First-principles data

ordered Hg₀.₇₅Zn₀.₂₅Te (space group R3m), substitutional Ag on the Hg site (site 3 of 3), 1-in-12 replacement by HSE06 => theoretical widest gap near the Fermi level 0.286 eV, theoretical gap between filled and empty levels 0.000 eV
double perovskite Ca₂AlTaO₆ by r2SCAN+D3(BJ) => theoretical widest gap near the Fermi level 4.792 eV, theoretical gap between filled and empty levels 4.792 eV
barium ruthenium oxide (BaRuO₄) (space group P2₁/c), substitutional F on the O site (site 4 of 4), 1-in-16 replacement by r2SCAN => theoretical widest gap near the Fermi level 0.892 eV, theoretical gap between filled and empty levels 0.892 eV
Ni2FeTaO6 (space group R3), S substituting for O (site 1 of 2), 1 in 24 by HSE06 => theoretical widest gap near the Fermi level 2.631 eV, theoretical gap between filled and empty levels 2.631 eV, net spin moment of the cell 20 μB, largest spin moment on one atom 4.113 μB
ordered SnS₀.₇₅Se₁.₂₅ (space group P3m1) by TASK => theoretical widest gap near the Fermi level 1.431 eV, theoretical gap between filled and empty levels 1.431 eV
AlVO4 (space group F-43m) by DD-RSH-CAM => theoretical widest gap near the Fermi level 8.055 eV, theoretical gap between filled and empty levels 8.055 eV
gallium niobium oxide (GaNbO₄) (space group I-4) by HSE06 => theoretical widest gap near the Fermi level 6.571 eV, theoretical gap between filled and empty levels 6.571 eV
NaYP₂O₇ (space group P2₁), substitutional Li on the Na site, 1-in-4 replacement by HSE06 (remark: doubtful: the cell isn't fully relaxed) => theoretical widest gap near the Fermi level 6.998 eV, theoretical gap between filled and empty levels 6.998 eV
Cd2SnO4 (space group Pbam), Pt substituting for Cd, 1 in 8 by GW (G₀W₀@r2SCAN) => theoretical widest gap near the Fermi level 1.335 eV, theoretical gap between filled and empty levels 1.335 eV
ordered AlP₀.₅Sb₀.₅ (space group Cm), substitutional Se on the P site (site 1 of 3), 16.7% Se doping by HSE06 => theoretical widest gap near the Fermi level 1.254 eV, theoretical gap between filled and empty levels 0.000 eV
Mg2Al2Se5 (space group P-3m1), In substituting for Al, 1 in 8 by LDA => theoretical widest gap near the Fermi level 0.900 eV, theoretical gap between filled and empty levels 0.900 eV
ordered Rb₀.₅Li₀.₅Cl (space group Cmcm) by HSE06 => theoretical widest gap near the Fermi level 6.581 eV, theoretical gap between filled and empty levels 6.581 eV
Ruddlesden–Popper Sr₃Ti₂O₇ (space group I4/mmm), substitutional Sc on the Ti site, 1-in-8 replacement by HSE06 => theoretical widest gap near the Fermi level 2.989 eV, theoretical gap between filled and empty levels 0.000 eV, net spin moment of the cell 1 μB, largest spin moment on one atom 0.142 μB [lab value: undoped Sr3Ti2O7 (layered perovskite, I4/mmm): band gap = 3.2 eV]
monoclinic InVO4 (space group C2/m), P substituting for O (site 1 of 5), 1 in 32 by LDA+U => theoretical widest gap near the Fermi level 2.140 eV, theoretical gap between filled and empty levels 0.239 eV
ordered MgAl₁.₅Ga₀.₅O₄ (space group Cm), neutral Al vacancy (4-fold site), 56-atom simulation cell by HSE06 => theoretical widest gap near the Fermi level 4.255 eV, theoretical gap between filled and empty levels 1.414 eV, net spin moment of the cell 3 μB, largest spin moment on one atom 0.704 μB
copper indium gallium selenide (CuInGa₄Se₈) (space group P-42m), substitutional Cl on the Se site (next to 1 Cu and 2 Ga), 1-in-16 replacement by HSE06 => theoretical widest gap near the Fermi level 1.068 eV, theoretical gap between filled and empty levels 0.000 eV
ordered GeS₀.₅Te₀.₅ (space group Pmc2₁) by HSE06 => theoretical widest gap near the Fermi level 1.028 eV, theoretical gap between filled and empty levels 1.028 eV
sodium cadmium indium sulfide (NaCd₂InS₄) (space group I-42m), neutral Na-on-In antisite defect, 32-atom simulation cell by HSE06 => theoretical widest gap near the Fermi level 2.439 eV, theoretical gap between filled and empty levels 0.000 eV
cesium hafnium bromide (CsHf₂Br₉) (space group P2/c), substitutional S on the Br site (site 2 of 5), 1-in-36 replacement by HSE06 => theoretical widest gap near the Fermi level 1.997 eV, theoretical gap between filled and empty levels 1.997 eV, net spin moment of the cell 1 μB, largest spin moment on one atom 0.624 μB
NaBa3NbO6 (space group R-3c), neutral Ba interstitial, 44-atom cell by WC => theoretical widest gap near the Fermi level 3.144 eV, theoretical gap between filled and empty levels 0.000 eV
La2YAlO6 (space group R-3) by HSE06@PBE => theoretical widest gap near the Fermi level 7.187 eV, theoretical gap between filled and empty levels 7.187 eV
AlZn₅SeTe₅ (space group P1), two dopants in close proximity by OFR2 => theoretical widest gap near the Fermi level 1.004 eV, theoretical gap between filled and empty levels 1.004 eV
3R-GaSe, substitutional Cr on the Se site (site 1 of 2), 1-in-14 replacement by HISS => theoretical widest gap near the Fermi level 0.588 eV, theoretical gap between filled and empty levels 0.000 eV, net spin moment of the cell 4 μB, largest spin moment on one atom 4.130 μB [lab value: undoped GaSe (R3m): band gap = 2.0 eV]
sodium palladium oxide (Na₂PdO₃) (space group C2/m), substitutional Li on the Na site (site 2 of 3), 1-in-12 replacement by r2SCAN+SOC => theoretical widest gap near the Fermi level 1.501 eV, theoretical gap between filled and empty levels 1.501 eV
ZrAuIn intermetallic (space group F-43m) by RS-DDH => theoretical widest gap near the Fermi level 0.589 eV, theoretical gap between filled and empty levels 0.589 eV
Cd4SSe3 (space group Pm), neutral Se-on-Cd antisite (site 5 of 8), 32-atom cell by B3LYP => theoretical widest gap near the Fermi level 1.670 eV, theoretical gap between filled and empty levels 1.670 eV
ordered Cs₁.₅Rb₀.₅CdPb (space group Pm), neutral Cs vacancy (site 3 of 3), 32-atom simulation cell by r2SCAN => theoretical widest gap near the Fermi level 0.307 eV, theoretical gap between filled and empty levels 0.000 eV
lead cadmium sulfide (Pb₃CdS₄) (space group Imm2), substitutional In on the Pb site (5-fold site), 1-in-9 replacement by B1WC => theoretical widest gap near the Fermi level 0.909 eV, theoretical gap between filled and empty levels 0.000 eV
strontium manganese antimonide (SrMn₂Sb₂) (space group P-3m1) by HISS => theoretical widest gap near the Fermi level 1.142 eV, theoretical gap between filled and empty levels 1.142 eV, largest spin moment on one atom 4.608 μB
InAlPSb (space group P1), neutral Al vacancy (site 4 of 4), 32-atom cell by EV93 => theoretical widest gap near the Fermi level 0.591 eV, theoretical gap between filled and empty levels 0.000 eV
Al₇P₃As₄ (space group R3m), substitutional Ge on the Al site (site 2 of 7), 1-in-21 replacement by HSE06 => theoretical widest gap near the Fermi level 1.638 eV, theoretical gap between filled and empty levels 0.000 eV
indium gallium phosphide (In₂Ga₅P₇) (space group Cm) by r2SCAN+D3(BJ) => theoretical widest gap near the Fermi level 1.731 eV, theoretical gap between filled and empty levels 1.731 eV